Calculated properties

[WC] NbSi2Zr (space group Pmmm), pressurized to 10 GPa: density of states within about 0.2 eV of the Fermi energy = 0.537 states/eV per atom
[PBE] Y4CdAs4S (space group R3m), +1% uniaxial strain along [0001]: electron effective mass m* = 0.35 m0
[MACE-MPA-0 (machine-learned potential)] Co2CuNi (space group R3m), +2.4% equibiaxial strain in (10-10): cell volume per atom = 11.5 Å³ per atom
[PET-OMAD-S (machine-learned potential)] Si6TaWZr (space group P2): formation energy from the elements = -0.52 eV atom⁻¹
[SCAN] ordered WGe0.25Si1.75 (space group Amm2), pressurized to 2 GPa: density of states within about 0.4 eV of the Fermi energy = 0.099 states/eV per atom
[PBE+D3] BaZnAsF (space group P4/nmm), on the lattice of BaZnPF: electron effective mass m* = 0.21 m0
[PBE] titania (TiO2) (space group P4_2/mnm), in the HfO2 lattice: ⟨d_NN⟩ = 2.066 angstrom, average nearest-neighbor distance at the 6-coordinate Ti site = 2.095 angstrom
[r2SCAN+D3(BJ)] AlB2Sb3 (space group P-3m1): density of states within about 0.4 eV of the Fermi energy = 0.343 states/eV per atom
[r2SCAN] argutite (germania) (remark: doubtful: the cell isn't fully relaxed): cell volume per atom = 9.3 Å³ per atom; vs measured: volume = 9.26 Å³/atom (diffraction)
[PBE] AsS10SbTa2 (space group Pm), pressurized to 10 GPa: cell volume per atom = 18.5 Å³ per atom
[PBE] Bi2MnAlO6 (space group Amm2) (remark: doubtful): density of states within about 0.2 eV of the Fermi energy = 0.092 states/eV per atom, spin polarization near the Fermi level = 89.37 %
[CHGNet 0.3.0 (machine-learned potential)] FeSSeZn (space group Cm), +1.6% equibiaxial strain in (001) (remark: doubtful): cell volume per atom = 22.0 Å³ per atom